DFT results

We ran r²SCAN on C24H56BiI9N4 in P-1 (uniaxial strain ε = +1.5% along [010]) and found that its directionally averaged hole effective mass (harmonic mean) is 2.721 mₑ, its energy relative to the unstrained structure is 0.072 meV per atom and its σ_uniaxial (tensile > 0) is 0.111 GPa.

We ran PBEsol+DMFT on PbTiMg2 in P4/mmm and found that its largest long-lived d-shell local moment in the paramagnetic state is 0.856 Bohr magnetons, its largest equal-time local magnetic moment of any d shell is 1.947 Bohr magnetons and its effective mass enhancement is 1.771.

We ran HSE on FeNaRb2Br6 in Fm-3m (remark: not the ground state) and found that its total magnetic moment per atom is 0.50 μ_B/atom.

When NaRb4H5 in R-3m is calculated with r²SCAN, the formation energy from the elements is -0.23 eV/atom.

When iron phosphate in I4_1/a (under 6 GPa pressure) is calculated with r2SCAN+rVV10, the maximum local spin moment is 4.113 Bohr magnetons. When FePO4 (Pnma) is measured, the ordered moment is 4.15 μB (for Fe, at 2 K, by neutron diffraction, on a powder).

We ran HSE on CuPt3Co3 in Cm and found that its near-Fermi-level density of states (DOS, window half-width ≈ 0.2 eV) is 0.309 states/eV per atom, its spin polarization near the Fermi level is -19.60 % and its maximum local spin moment is 2.299 Bohr magnetons.

When MgCd3Zn2Te6 in P3m1 is calculated with GGA-PBEsol, the V/N is 32.0 A^3/atom.

We ran GGA-PBEsol on Mg3IrO6 in R-3 (+2% biaxial strain in the (0001) plane, other dimensions held) and found that its near-Fermi-level density of states (DOS, window half-width ≈ 0.4 eV) is 0.630 states/eV per atom, its energy relative to the unstrained structure is 8.171 meV per atom and its mean in-plane normal stress in the tension-positive convention is 6.191 GPa.

When FeYb2H6 in Fm-3m is calculated with GGA-PBEsol, the formation energy from the elements is -0.71 eV/atom.

When Cu4Ni3Mo in P-4m2 is calculated with GGA-PBEsol, the near-Fermi-level density of states (DOS, window half-width ≈ 0.2 eV) is 1.198 states/eV per atom, the maximum local spin moment is 0.008 Bohr magnetons, the shear modulus (VRH average) is 56.52 GPa, the Hill Young's modulus E_H is 155.2 GPa, the elastic tensor component C11 is 249.2 GPa and the elastic tensor component C12 is 164.0 GPa.

We ran BEEF-vdW on B3AsSb2 in Cm (remark: doubtful: it relaxed to a cell whose proportions differ from the given one's by over 8%) and found that its V/N is 18.3 A^3/atom.

When ilmenite-type ZnSnO3 in R-3 (at 10 GPa) is calculated with GGA-PBEsol, the V/N is 10.8 A^3/atom.